Computed values

r2SCAN+rVV10 run on Cs2HgNbCl6 in C2/m finished: V/N = 38 Å³ per atom
r2SCAN meta-GGA run on PdPtSi in Pnma finished: V/N = 15 Å³ per atom
r2SCAN+U run on Ba2Fe2As4O11 in #140 finished: V/N = 16 Å³ per atom
r2SCAN+rVV10 run on SrCa2PbSe4 in P2/m finished: V/N = 28 Å³ per atom
r2SCAN meta-GGA run on CsPb in I41/acd finished: V/N = 49 Å³ per atom
r2SCAN meta-GGA run on V2Ni6Pt in #12 finished: V/N = 11 Å³ per atom
r2SCAN meta-GGA run on Fe31Si12 in #150 finished: V/N = 12 Å³ per atom
r2SCAN meta-GGA run on LiNbO3 in C2/c finished: V/N = 12 Å³ per atom [experiment: LiNbO3 (R3c): volume = 10.61 Å³/atom (293 K, diffraction)]
r2SCAN meta-GGA run on CmCd3P3 in #194 finished: V/N = 24 Å³ per atom
r2SCAN meta-GGA run on YPt5Sb in #123 finished: V/N = 18 Å³ per atom
r2SCAN meta-GGA run on Ba3Rh8B6 in #69 finished: V/N = 15 Å³ per atom
r2SCAN meta-GGA run on Na4Li2SnO5 in #107 finished: V/N = 11 Å³ per atom